First-principles data

Formula  Symmetry  Case  expt.  Theory  Remark  Result
AlInS2  R3m, #160  -  -  DFT-r2SCAN  -  E_form -0.89 eV per atom
Nb3Sb2  R-3m, #166  at 2 GPa  -  LDA+SOC  -  DOS within ~0.2 eV of EF 0.689 states/eV per atom
Rb2SnCl4I2  I4/mmm, #139  -  -  evGW0@r2SCAN  -  threshold energy for strong absorption (10 per micrometer) 5.088 eV; reflectivity R(λ = 589 nm) 7.360 %; index of refraction at 589 nm 1.745; optical extinction coefficient at a wavelength of 589 nm 0.000; index of refraction at 193 nm 1.832; optical extinction coefficient at a wavelength of 193 nm 0.088
YTaN2O  Pmc21, #26  -  YTaN2O (alloy, Pnma): band gap 2.1 eV (diffuse reflectance)  revPBE0  -  calculated min. direct gap 4.562 eV
Ga4P2AsSb  P3m1, #156  -  -  N12  -  calculated energy gap 0.00 eV
Ge4SnSTe4  R-3m  -  -  DFT-PBEsol  -  V/N 25.2 Å³/atom
C6H4ClNO  P21, #4  +2% biaxial strain in the (100) plane, other dimensions held  -  DD-r2SCANH  -  calculated energy gap 3.59 eV
Ba6MgAg  I4/mmm, #139  -  -  HSE03  -  calculated energy gap 0.00 eV
Cu4InGaAl2S8  Amm2, #38  -  -  DFT-r2SCAN  -  median optical transition energy 5.942 eV
Na2NiO2  Immm, #71  -1.5% biaxial strain in the (100) plane  -  mBJ  -  me* 2.09 m0
Mn4NiCu5  P3m1  -  -  DFT-r2SCAN  not the ground state; doubtful  magnetic moment 1.59 μB per atom
InSb3Se2Te4  Imm2  -  -  DFT-r2SCAN  -  V/N 29.7 Å³/atom
Al2NbW5  Cmmm, #65  -  -  DFT-PBEsol  -  V/N 15.6 Å³/atom
Y3PdNiCuSi3  P-6, #174  +1.2% biaxial strain in the (0001) plane  -  CHGNet 0.3.0 (machine-learned potential)  -  strain-induced change in total energy 1.130 meV per atom; direction-averaged in-plane stress σip (positive for tension) 0.686 GPa
ScCoZn  Imma, #74  -2% biaxial strain in the (100) plane  -  DFT-r2SCAN  -  V/N 14.3 Å³/atom
Au4Ag2In3  C2/m, #12  -  -  TM  doubtful: it relaxed to a cell whose proportions differ from the given one's by over 8%  calculated energy gap 0.00 eV
Sc2GeO5  C2/c, #15  +2% uniaxial strain along [010], other dimensions held  -  PET-OMat-S (machine-learned potential)  -  strain-induced change in total energy 3.688 meV per atom; uniaxial stress (tension positive) 4.452 GPa
Mg2Ta3O8  C2/m, #12  on the lattice of Mg2V3O8  -  DFT-PBEsol  doubtful: a missing or small moment may come from starting with too little spin, or none  DOS within ~0.4 eV of EF 0.306 states/eV per atom
InSbS  C2/m  -  -  HSE06+D3(BJ)  -  calculated energy gap 1.26 eV
VMnFeGa  F-43m  +3.6% uniaxial strain along [111]  -  DFT-r2SCAN  doubtful  uniaxial stress (tension positive) 7.320 GPa
YFeIn5  P4/mmm, #123  -  -  DFT-r2SCAN  -  magnetic moment 0.00 μB per atom
C2H8FN4O4P  Cc, #9  -0.8% uniaxial strain along [001]  -  HSE06+D3  -  maximum distance from P to its first-shell neighbors 1.572 angstrom; average transverse strain 0.171 %
ZrTiCo2  Fm-3m, #225  -  -  DFT-PBEsol  -  DOS within ~0.2 eV of EF 1.233 states/eV per atom; Fermi-surface average of vF 3.021 10⁵ m/s; near-EF spin polarization -4.16 %; Voigt–Reuss–Hill shear modulus 34.00 GPa; VRH-averaged elastic modulus E 94.82 GPa; elastic modulus C11 190.6 GPa
Fe2CoAl2Ga2  Fmmm, #69  -  -  LAK  -  DOS within ~0.2 eV of EF 0.366 states/eV per atom
Ir6SnGe  P4/nbm, #125  -  -  vdW-DF-C09  doubtful: it includes the strain energy of another functional's geometry  total-energy difference E − E(ordered I-42m) -8.368 meV per atom
Pt3Ni4Cu  I4/mmm, #139  at 15 GPa  -  rVV10  doubtful  V/N 12.4 Å³/atom
Pd2Pt4Ge3  Amm2, #38  +2% uniaxial strain along [010]  -  r2SCAN+rVV10  -  DOS within ~0.2 eV of EF 0.220 states/eV per atom
Bi3S4  C2/m, #12  -  -  DFT (LDA)  doubtful: it includes the strain energy of another functional's geometry  E_form -0.37 eV per atom
Fe7Al2  P-3m1, #164  -  -  DFT-PBEsol  -  E_form -0.18 eV per atom
WPtS3Te  P3m1, #156  -  -  DFT-HSE06  -  calculated energy gap 0.00 eV
Zr6RuIn2  P-62m, #189  -  -  DFT-HSE06  -  DOS within ~0.2 eV of EF 0.911 states/eV per atom; Voigt–Reuss–Hill shear modulus 41.37 GPa; VRH-averaged elastic modulus E 109.6 GPa; elastic modulus C11 153.7 GPa; elastic modulus C12 94.56 GPa; elastic modulus C13 69.72 GPa
IrCoGa2  P4/mmm  -  -  MACE-MPA-0 (machine-learned potential)  without LO-TO splitting  highest Γ-point phonon frequency 231 cm^-1